First-principles data

trigonal Cu₄NaSe₂S₂ (P3m1) was studied in SCAN (remark: doubtful: it includes the strain energy of another functional's geometry), where its formation energy per atom equals -0.4 eV atom⁻¹.
Within r²SCAN, hexagonal lanthanum boride (LaB₈) (P6/mmm) is found to have a formation energy per atom of 0.5 eV atom⁻¹.
monoclinic Hg₉Be₂MgS₆Te₆ (Cm) was studied in PET-OMat-S (machine-learned potential), where its formation energy per atom equals -0.2 eV atom⁻¹.
tetragonal Ni₄Ir₂TiHfGe₄ (I4mm) was studied in r²SCAN, where its formation energy per atom equals -0.4 eV atom⁻¹.
orthorhombic Ca-Zn-Ga-Al compound CaZn₂GaAl (Imm2) was studied in mBEEF (remark: doubtful: it includes the strain energy of another functional's geometry), where its formation energy per atom equals -0.4 eV atom⁻¹.
Ag2ZnSnO4 (Pc) was studied in SevenNet-0 (machine-learned potential), where its formation energy per atom equals -0.9 eV atom⁻¹.
Within GGA-PBEsol, IrGe4 (Ccce) is found to have a formation energy per atom of -0.1 eV atom⁻¹.
When IrS2 (Pnma) is measured, the formation enthalpy is -138 kJ/mol. Within MACE-MPA-0 (machine-learned potential), IrS2 (Pa-3) is found to have a formation energy per atom of -0.3 eV atom⁻¹.
trigonal platinum zinc germanide (Pt₂ZnGe₂) (P3̄m1) was studied in HSE06 (remark: doubtful: it includes the strain energy of another functional's geometry), where its formation energy per atom equals -0.4 eV atom⁻¹.
Within GGA-PBEsol, tetragonal tantalum molybdenum carbide (Ta₃Mo₃C₄) (P4mm) is found to have a formation energy per atom of -0.4 eV atom⁻¹.
Within r²SCAN, monoclinic Zn₃Hg₂S₄Se (Cm) is found to have a formation energy per atom of -0.7 eV atom⁻¹.
Within GGA-PBEsol, tetragonal Fe₂Sr₂OSe₂F₂ (I4/mmm) is found to have a formation energy per atom of -2.0 eV atom⁻¹.
Within HSE06, orthorhombic Hf-Au compound HfAu₅ (Cmmm) (remark: doubtful: it includes the strain energy of another functional's geometry) is found to have a formation energy per atom of -0.2 eV atom⁻¹.
Within r²SCAN, LaRhGa4SiGe (P4mm) is found to have a formation energy per atom of -0.5 eV atom⁻¹.
Within r²SCAN, hexagonal Hg₂NCl (P6₃/mmc) is found to have a formation energy per atom of 0.1 eV atom⁻¹.
tetragonal barium scandium phosphide (BaScP) (P4/nmm) was studied in GGA-PBEsol, where its formation energy per atom equals -1.0 eV atom⁻¹.
Zn3Cd3SeSTe4 (Cm) was studied in MACE-MPA-0 (machine-learned potential), where its formation energy per atom equals -0.5 eV atom⁻¹.
monoclinic vanadium molybdenum niobium sulfide (VMoNbS₆) (Cm) was studied in r²SCAN (remark: doubtful: it includes the strain energy of another functional's geometry), where its formation energy per atom equals -1.1 eV atom⁻¹.
As measured, RuS2 (Pa-3) has a formation enthalpy of -0.711 eV per atom. Within HSE06, laurite (ruthenium disulfide) (remark: doubtful: it includes the strain energy of another functional's geometry) is found to have a formation energy per atom of -0.8 eV atom⁻¹.
monoclinic Ba-Zn-Sn compound Ba₃Zn₂Sn₄ (C2/m) was studied in HSE06, where its formation energy per atom equals -0.6 eV atom⁻¹.
rhombohedral Nb-V-Ir-Au compound Nb₃V₃IrAu (R3) was studied in r²SCAN, where its formation energy per atom equals -0.3 eV atom⁻¹.
BaSrSnBiO6 (F-43m) was studied in OFR2, where its formation energy per atom equals -2.1 eV atom⁻¹.
hexagonal scandium rhodium arsenide (Sc₆RhAs₂) (P6̄2m) was studied in rev-vdW-DF2 (remark: doubtful: it includes the strain energy of another functional's geometry), where its formation energy per atom equals -0.9 eV atom⁻¹.
Within HSE06, Ge3Si2C (P3m1) (remark: doubtful: it includes the strain energy of another functional's geometry) is found to have a formation energy per atom of 0.4 eV atom⁻¹.
Within LDA, orthorhombic cobalt monogermanide (CoGe) (Pnma) (remark: doubtful: it includes the strain energy of another functional's geometry) is found to have a formation energy per atom of -0.2 eV atom⁻¹.
Cu5Zn6 (Immm) was studied in r²SCAN, where its formation energy per atom equals -0.1 eV atom⁻¹.
triclinic Bi₃SbP₄S₄ (P1) was studied in r2SCAN+D3(BJ), where its formation energy per atom equals -0.1 eV atom⁻¹.
As measured, SrSiO3 (C2/c) has a formation enthalpy of -390.4 kcal/mol (298 K). rhombohedral strontium metasilicate (SrSiO₃) (R3̄m) was studied in SevenNet-l3i5+D3(BJ) (machine-learned potential), where its formation energy per atom equals -2.9 eV atom⁻¹.
Within r2SCAN+SOC, a sheet of rhombohedral zirconium tantalum telluride (Zr₃TaTe₈) (R3̄m) (1-layer) (remark: doubtful: it includes the strain energy of another functional's geometry) is found to have a formation energy per atom of -0.9 eV atom⁻¹.
tetragonal Sr-Au-Zn compound SrAu₂Zn₂ (I4/mmm) was studied in r2SCAN+SOC, where its formation energy per atom equals -0.6 eV atom⁻¹.
orthorhombic Fe-Co-Ni-Pt compound Fe₄CoNi₃Pt₄ (Imm2) was studied in MACE-MPA-0 (machine-learned potential), where its formation energy per atom equals -0.1 eV atom⁻¹.
Within GGA-PBEsol, orthorhombic lanthanum yttrium bismuth antimonide (La₃Y₂Bi₄Sb) (Imm2) is found to have a formation energy per atom of -1.0 eV atom⁻¹.